Computed values

At the HSE level, Sc2InAl2N5 (#166) (under biaxial strain of -1.2% in the (0001) plane) shows a calculated minimum direct energy gap of 2.765 eV. At the SG4 level, B2AsN (P-4m2) (+1.5% biaxial strain in the (001) plane, other dimensions held) (remark: without LO-TO splitting) shows a highest Γ-point phonon frequency of 814 cm-1. According to r2SCAN+rVV10, Hg2Pb2AsP2Sb (#5) has an average volume per atom of 29.5 Å3/atom. At the r²SCAN level, MgTiAuCu (#216) shows a formation energy from the elements of -0.31 eV/atom. At the GGA-PBEsol level, GaAl3N4 (#12) (at 12 gigapascals) shows a lowest optical-branch frequency at the BZ center (negative for an imaginary mode) of 210.1 cm-1, a κl,avg (300 K) of 36.47 W/m·K and a directionally averaged lattice thermal conductivity at 300 K without isotope scattering of 36.82 W/m·K. According to SCAN+rVV10, TaNbWMo (#99) has a formation energy from the elements of -0.13 eV/atom. At the HSE level, Hf4AlSiC2 (#187) (in the Ti4AlSiC2 lattice) shows a calculated band gap of 0.00 eV. At the HSE06+D3 level, AuCN (#160) shows a calculated band gap of 4.43 eV. According to r²SCAN, Pt3Cd (#221) (under biaxial strain of -1.6% in the (001) plane) has an average volume per atom of 15.9 Å3/atom. According to r²SCAN, CrRu2Si (R-3m) has a formation energy from the elements of -0.52 eV/atom. At the r²SCAN level, Ti2HfSb (#123) shows a formation energy from the elements of -0.36 eV/atom. At the M06-SX level, RbAlO2 (I-42d) shows a calculated minimum direct energy gap of 6.018 eV and a hole effective mass (harmonic mean over directions) of 1.691 m_e. At the DFT-LDA level, Zn2HgSe2Te (#8) ([100]–[010] shear strain: +2.25%) shows an energy difference ΔE with respect to the unstrained lattice of 0.845 meV/atom and a shear component of the stress tensor of 0.501 GPa. According to r2SCAN+D3(BJ), In2GaTeSe2 (#156) (uniaxial strain ε = -1.6% along [11-20]) has a lowest optical-branch frequency at the BZ center (negative for an imaginary mode) of 12.97 cm-1. According to GGA-PBEsol, CaPdSn (P4/nmm) has an average volume per atom of 23.8 Å3/atom. According to DFT-LDA, infinite-layer CaCuO2 (uniaxial strain ε = -0.75% along [110]) has an average DOS within approximately ±0.2 eV of the Fermi level of 0.171 states/eV per atom, a ⟨vF⟩ of 6.794 10⁵ m/s, an energy difference ΔE with respect to the unstrained lattice of 0.716 meV/atom and a σ (uniaxial, tension positive) of -2.573 GPa. According to HSE, LaIr3B2 (#191) (remark: doubtful: it relaxed to a cell whose proportions differ from the given one's by over 8%) has a lowest optical-branch frequency at the BZ center (negative for an imaginary mode) of 102.4 cm-1. According to PET-OMat-S (machine-learned potential), MnGa (#63) has an average volume per atom of 14.2 Å3/atom. At the GGA-PBEsol level, BaPt4Zn (#216) shows a lowest optical-branch frequency at the BZ center (negative for an imaginary mode) of 18.58 cm-1. According to HSE, Pb2HfTiO6 (Imm2) has a compression modulus of 120 GPa. According to HSE, Ti3VAl2C2 (#156) has a formation energy from the elements of -0.80 eV/atom. At the HSE level, WMnCrAl (F-43m) (remark: doubtful) shows a longitudinal wave velocity of the polycrystalline aggregate of 4.820 km/s, an isotropic aggregate VS of 2.588 km/s and a Debye temperature (elastic) of 348.6 K. At the GGA-PBEsol level, LiRu2B2 (#127) shows an average DOS within approximately ±0.2 eV of the Fermi level of 0.426 states/eV per atom, an isotropic shear modulus μ (Hill approximation) of 138.7 GPa, an isotropic Young's modulus in the Voigt–Reuss–Hill (VRH) scheme of 351.9 GPa, a c11 of 361.2 GPa, a c12 of 197.6 GPa and a c13 of 152.2 GPa. According to DFT-LDA, Be2SbN3 (#36) has an electron band mass of 0.31 m_e. At the r2SCAN+D3(BJ) level, α-Bi2SeO5 (Aem2) (-0.8% biaxial strain in the (100) plane) shows an average volume per atom of 15.7 Å3/atom. As measured, unstrained Bi2SeO5 (Aem2) has a volume of 15.91 Å³/atom (293 K, diffraction). At the r²SCAN level, SnGe5 (#156) (at 4.5 gigapascals) shows an average volume per atom of 23.4 Å3/atom. According to HSE, Ca3GeO (#74) has a unit cell dimension a of 6.666 Å, a lattice parameter b of 9.429 Å, a unit cell dimension c of 6.687 Å, a crystal density of 3.301 g/cm3, an average nearest-neighbor distance of 2.516 Å and a minimum first-shell distance around O of 2.366 Å. In experiments on Ca3GeO (Imma), a = 6.676, b = 9.441, c = 6.676 Å (single crystal, 100 K, single-crystal XRD, on the paper's own axes). According to PBEsol+U, ScSi2 (#191) has a lowest optical-branch frequency at the BZ center (negative for an imaginary mode) of 136.5 cm-1. According to r²SCAN, CuPt4 (#87) (under biaxial strain of -0.8% in the (001) plane) has a lowest optical-branch frequency at the BZ center (negative for an imaginary mode) of 100.7 cm-1. According to r²SCAN, alpha-SnS (Pnma) (+2% uniaxial strain along [001], other dimensions held) has a calculated minimum direct energy gap of 1.589 eV. In experiments on unstrained SnS (orthorhombic layered Pmcn, Pnma), the smallest direct gap is 1.29 eV (300 K, polarised photoluminescence). At the r2SCANh level, In4AlN5 (#160) shows an average volume per atom of 14.4 Å3/atom. At the optB88-vdW level, Na4PdPtH4 (#65) shows an average DOS within approximately ±0.2 eV of the Fermi level of 0.061 states/eV per atom.